Calculated properties

* TiAg5 (space group P4/mmm), at the lattice parameters of HfAg5: r²SCAN net magnetization 0.22 μB per atom
* ZnSiO3 ilmenite, pressurized to 10 GPa: BEEF-vdW average volume per atom 8.9 A^3/atom [expt.: ZnSiO3 (C2/c) at ambient pressure: volume 11.05 Å³/atom (diffraction)]
* Y4Rh4PbSi3 (space group I4mm): PET-MAD-S 1.6 (machine-learned potential) wavenumber of the lowest-lying optical phonon at the Brillouin zone centre (negative if imaginary) 81.30 1/cm
* chromatite (CaCrO4), pressurized to 2.5 GPa: GGA-PBEsol cell length a 7.142 Å, unit-cell parameter c 6.180 Å, density 3.288 g/cm^3, average nearest-neighbour interatomic distance 1.757 Å, shortest Cr–neighbor distance in the first coordination shell 1.641 Å, longest Cr bond length in the first coordination shell 1.641 Å [expt.: CaCrO4 (H0_3 type, I41/amd) at ambient pressure: a = 7.26, c = 6.35 Å; CaCrO4 (chromatite, I41/amd) at ambient pressure: density 3.14 g/cm³]
* PtPdCuSn (space group I-4m2): GGA-PBEsol C13 167.7 GPa, C33 232.3 GPa, C44 63.69 GPa, isotropically averaged Drude plasma energy 6.619 eV, unscreened plasma energy in the basal plane 5.545 eV, unscreened plasma frequency along c 8.363 eV
* MoN2 (space group P6_3/mmc), pressurized to 20 GPa: r²SCAN calculated bandgap energy 1.21 eV
* NbWMo2Si8 (space group P4/mmm): GGA-PBEsol DOS within ~0.4 eV of E_F 0.201 states/eV per atom, G_Hill 176.9 GPa, isotropic Young's modulus in the Voigt–Reuss–Hill (VRH) scheme 415.6 GPa, C11 368.5 GPa, C12 142.7 GPa, C13 100.2 GPa
* Ca3Se2Te (space group P-3m1), pressurized to 2 GPa: DD-PBE0 calculated bandgap energy 2.33 eV
* Ru2CuAl (space group P4/mmm): M06-SX DOS within ~0.2 eV of E_F 0.368 states/eV per atom, Fermi-surface average of v_F 7.631 10⁵ m/s
* Sc6O (space group P-31m), pressurized to 1.5 GPa: HSE calculated bandgap energy 0.00 eV
* w-BN (space group P63mc), -1.2% uniaxial strain along [11-20]: r²SCAN calculated bandgap energy 5.63 eV [expt.: unstrained BN (phase not stated): band gap 6.4 eV (300 K, indirect)]
* zincblende GaN, biaxially strained by +3% in the (110) plane: RS-DDH calculated bandgap energy 2.46 eV [expt.: unstrained GaN (cubic, F-43m): band gap 3.3 eV]